Computed values

Crystal	Symmetry	Case	Method	Remark	Result	experiment
UPt₂Cd₂	I4/mmm	-	r²SCAN	-	magnetic moment per atom 0.0 μB/atom	-
ZnIn2SnN4	P-42m	-	r²SCAN	-	crystal density 6.71 g/cm3; E_hull (compound itself excluded from the hull) 22 meV per atom; cohesive energy (E_coh) 3.66 eV per atom	-
CuNiF6	P-1	-	r²SCAN	the magnetic order is undecided	largest atomic magnetic moment 1.05 μB; μ_0M_s 0.13 T; spin polarization ratio at the Fermi energy (absolute value) 100 %; magnetic energy difference ΔE = E_other − EFM (lowest-energy other order) -99.8 meV per magnetic atom	-
Co₂NbMoO₈	P1	-	r²SCAN	-	calculated Eg (direct) 0.79 eV	-
RbNa2BO3	Pmmn	-	r²SCAN	-	calculated Eg 2.2 eV	-
TaV₂Al₃Si₃	C2	-	GGA-PBE	-	average volume per atom 15 Å^3/atom	-
LiMgAuSn	F-43m	-	GGA-PBE	-	average volume per atom 19 Å^3/atom	volume 16.89 Å³/atom (diffraction)
RbK₂YV₂O₈	P-3m1	-	HSE06	-	calculated Eg (direct) 5.11 eV	-
Ti3Cu	Pm-3m	-	GGA-PBE	-	crystal density 5.47 g/cm3; E_hull (compound itself excluded from the hull) 108 meV per atom; cohesive energy (E_coh) 4.83 eV per atom; DOS at the Fermi level 2.08 per eV per atom	-
InSn₂I₅	I4/mcm	-	HSE06	-	calculated Eg (direct) 1.99 eV	-
Ba4FeO5	Pmmm	-	HSE06	-	largest atomic magnetic moment 3.42 μB; μ_0M_s 0.00 T; magnetic energy difference ΔE = E_other − EFM (lowest-energy other order) -94 meV per magnetic atom	-
Rb₃BiBr₆	P2₁/c	-	GGA-PBE	-	crystal density 3.69 g/cm3; E_hull (compound itself excluded from the hull) 5 meV per atom; cohesive energy (E_coh) 2.72 eV per atom	Rb3BiBr6 (phase not stated): density 4.19 g/cm³ (single crystal)
rhombohedral BaTiO₃	-	-	HSE06	-	calculated Eg (direct) 4.33 eV	BaTiO3 (P4mm): smallest direct gap 3.05 eV (298 K, optical absorption)
EuGaHF₄	P4/nmm	-	r²SCAN+rVV10	-	crystal density 4.84 g/cm3; E_hull (compound itself excluded from the hull) 85 meV per atom; cohesive energy (E_coh) 4.44 eV per atom	-
RbCdSb	P-6m2	start: HSE06	G0W0@HSE06	-	minimum direct energy gap Eg from HSE06-based G₀W₀ 0.89 eV; difference between the lowest direct and fundamental band gaps (E_dir − Eg) from G₀W₀ on top of HSE06 0.13 eV	-
MnCo₄Ga₃	Im-3m	-	GGA-PBE	-	largest atomic magnetic moment 2.92 μB; μ_0M_s 0.54 T; spin polarization ratio at the Fermi energy (absolute value) 29 %; magnetic energy difference ΔE = E_other − EFM (lowest-energy other order) 66 meV per magnetic atom	-
SrFeO₂Cl	Cmcm	-	r²SCAN+U	-	largest atomic magnetic moment 3.83 μB; μ_0M_s 0.00 T; magnetic energy difference ΔE = E_other − EFM (lowest-energy other order) -194.4 meV per magnetic atom	-
BiPO₄	I4₁/a	-	r²SCAN	-	crystal density 7.16 g/cm3; E_hull (compound itself excluded from the hull) 47 meV per atom; cohesive energy (E_coh) 4.88 eV per atom	BiPO4 (P21/m): density 6.323 g/cm³
TaSCl	R3m	-	rev-vdW-DF2	-	calculated Eg 0.6 eV	-
GeO2	R32	-	HSE06	-	calculated Eg (direct) 5.85 eV	GeO2 (rutile, P42/mnm): band gap 4.68 eV (10 K, optical absorption)
Ba₂CoFeO₆	I4/mmm	-	r²SCAN+U	-	calculated Eg 0.0 eV	-
W₂Te₃Se	R3m	-	HSE06	-	calculated Eg (direct) 1.39 eV	-
MnGeF₈	Imm2	-	r²SCAN+U	-	magnetic moment per atom 0.0 μB/atom	-
RbKMg2P2	P4/nmm	-	HSE06	-	calculated Eg 2.5 eV	-